Simulation summary

When AlGaO$_3$ (R$\bar{3}$) (+0.8% biaxial strain parallel to (0001)) is calculated with PBE, the mean atomic volume is 9.5 A^3/atom.

When Li4NbO4 (I4/m) is calculated with PBE, the mean atomic volume is 11.0 A^3/atom.

When ZnSiPBi (R3m) (under 1 GPa pressure) is calculated with PBE, the mean atomic volume is 24.7 A^3/atom.

We ran SevenNet-l3i5 (machine-learned potential) on lithium hydroxide (R3m) and found that its mean atomic volume is 8.2 A^3/atom. In experiments on LiOH (P4/nmm), the volume is 9.08 Å³/atom (diffraction).

We ran PBE on MgZnO2 (P3m1) and found that its mean atomic volume is 12.3 A^3/atom.

We ran optB88-vdW on ReWS$_2$Se$_2$ (P3m1) and found that its mean atomic volume is 19.6 A^3/atom.

We ran MACE-MPA-0 (machine-learned potential) on Zr$_3$N$_2$O$_3$ (Cmc2$_1$) and found that its mean atomic volume is 14.8 A^3/atom.

When Hf3W3Al2C4 (P3m1) is calculated with vdW-DF-cx, the mean atomic volume is 13.4 A^3/atom.

When HfNbO4 (Pmmn, #59) ((001) biaxial strain, ε = +1.5%) is calculated with PBE, the mean atomic volume is 11.4 A^3/atom.

We ran PET-OMat-S (machine-learned potential) on WSiC$_2$ (P3m1) and found that its mean atomic volume is 11.7 A^3/atom.

When PbGe (F-43m) (at 4.5 GPa) is calculated with PBEsol, the mean atomic volume is 29.8 A^3/atom.

We ran PBEsol on full-Heusler SnCo$_2$Ti and found that its mean atomic volume is 13.5 A^3/atom. In the lab, it shows a volume of 14.02 Å³/atom (diffraction).